DFT results

rock-salt CaSe, biaxial ε_∥ = +1.2%, (001) plane by LDA -> cell volume per atom 25.1 Å³ per atom
CuAu-ordered In0.5Ga0.5P in P-4m2 by AM05 -> cell volume per atom 22.7 Å³ per atom
cubic CaF2 by LDA -> cell volume per atom 12.6 Å³ per atom; vs experimental value: volume = 13.59 Å³/atom (diffraction)
tetragonal Al2GaN3 in I4/mmm by CHGNet 0.3.0 (machine-learned potential) -> cell volume per atom 8.9 Å³ per atom
ZnCu2Ge in Fm-3m by MS2 -> cell volume per atom 13.1 Å³ per atom
sphalerite-type CdTe by PET-OMat-S (machine-learned potential) -> cell volume per atom 36.4 Å³ per atom; vs experimental value: volume = 34.01 Å³/atom (diffraction)
TiNbAl2 in I4/mmm by r2SCAN -> cell volume per atom 16.3 Å³ per atom
NaCl-type NaBr, uniaxial strain ∥ [001]: +1% by PBEsol -> cell volume per atom 26.0 Å³ per atom; vs experimental value: unstrained NaBr (Fm-3m): volume = 26.65 Å³/atom (305 K, diffraction)